Q: What does r2SCAN+D3(BJ)-ATM give for AuYSrSeTe2 [Cmcm, no. 63] (remark: doubtful)?
A: The conduction-band effective mass is 0.84 m0.

Q: What does r2SCAN give for PdHf [P4/nmm, no. 129]?
A: The lowest ω_opt(Γ) (< 0 if imaginary) is 104.9 cm^-1.

Q: What does r2SCAN give for CaO2 [C2/c]?
A: The lowest ω_opt(Γ) (< 0 if imaginary) is 168.5 cm^-1, the one-third of the trace of the high-frequency dielectric tensor is 3.202 and the n∞ (orientational average) is 1.790.
Experimentally, CaO2 (tetragonal, I4/mmm) has a refractive index of 1.895 (at 589 nm).

Q: What does r2SCAN+SOC give for Ga3AgCa [I-4m2, no. 119]?
A: The enthalpy of formation is -0.41 eV atom⁻¹.

Q: What does optPBE-vdW give for orthorhombic SiS2 [Ibam] (-3% uniaxial strain along [100])?
A: The lowest ω_opt(Γ) (< 0 if imaginary) is 84.26 cm^-1.

Q: What does HISS give for SnAgCuY2 [Pm, no. 6]?
A: The theoretical band gap is 0.00 eV.

Task: estimate the N12 result for Al4In2Sb3As3 [P3m1, no. 156].
Answer: mean atomic volume 27.2 A^3/atom

Q: What does PET-MAD-S 1.6 (machine-learned potential) give for Sc2Te [P6_3/mmc, no. 194] (remark: without LO-TO splitting)?
A: The ω_max(Γ) is 260 cm^-1.

Task: estimate the LDA+SOC result for Na2MgSiS4 [I-42m].
Answer: theoretical band gap 3.13 eV

Q: What does EV93 give for ordered Mg0.25Hg0.75S [P3m1, no. 156]?
A: The conduction-band effective mass is 0.10 m0.

Task: estimate the HSE12 result for AlZr2Y [P4/mmm, no. 123].
Answer: lowest ω_opt(Γ) (< 0 if imaginary) 107.3 cm^-1

Task: estimate the PBEsol result for Na2Te [P4/nmm].
Answer: enthalpy of formation -0.86 eV atom⁻¹
Measurements on Na2Te (Fm-3m) find a formation enthalpy of -349.4 kJ/mol (298 K).

Task: estimate the HSE06 result for Ag [Fm-3m] (+1.5% biaxial strain in the (110) plane).
Answer: theoretical band gap 0.00 eV
Measurements on unstrained Ag (Fm-3m) find a band gap of 0 eV (a metal, no gap).

Q: What does PBEsol give for Pb4Se3S [Cm] (remark: doubtful)?
A: The direction-averaged hole mass mh (harmonic mean) is 0.781 m0.

Task: estimate the PBEsol result for MoCr2V2 [Amm2, no. 38].
Answer: bulk modulus B 246 GPa

Q: What does SCAN+rVV10 give for Heusler MnCo2Sb [Fm-3m, no. 225] (P = 6 GPa)?
A: The total magnetic moment per atom is 1.50 μB/atom.

Task: estimate the DD-RSH-CAM result for ordered BeS0.2Se0.8 [R3m, no. 160].
Answer: theoretical band gap 3.90 eV

Q: What does PBEsol+DMFT give for PtV [P4/mmm, no. 123]?
A: The largest lasting magnetic moment of any d shell in the paramagnetic regime is 0.366 μB, the largest instantaneous d-shell magnetic moment is 1.943 μB and the ratio of the quasiparticle effective mass to the band mass is 1.398.

Q: What does HSE06 give for ZnNiBaF6 [P312, no. 149]?
A: The mean atomic volume is 15.5 A^3/atom.

Task: estimate the SOGGA11 result for Pd5CoGeSi2 [Amm2, no. 38].
Answer: enthalpy of formation -0.55 eV atom⁻¹

Q: What does r2SCAN give for GaAl3Sr2S4Se4 [Pm, no. 6]?
A: The avg. distance from Ga to its 4 NNs is 2.355 Å and the avg. distance from Al to its 4 NNs is 2.334 Å.

Task: estimate the AM05 result for Hf3MnO [Pm-3m].
Answer: lowest ω_opt(Γ) (< 0 if imaginary) 108.4 cm^-1

Q: What does AM05 give for CuNa2LiO2 [I4/mmm, no. 139]?
A: The elastic constant C33 is 237.0 GPa, the elastic constant C44 is 15.87 GPa, the Voigt-Reuss-Hill Poisson ratio ν_VRH is 0.256, the polycrystalline longitudinal elastic wave velocity vl is 5.591 km/s, the transverse acoustic velocity vT in polycrystalline form is 3.201 km/s and the ΘD (elastic) is 437.4 K.

Q: What does SG4 give for CdK2GeS4 [C2, no. 5]?
A: The one-third of the trace of the high-frequency dielectric tensor is 4.564 and the n∞ (orientational average) is 2.136.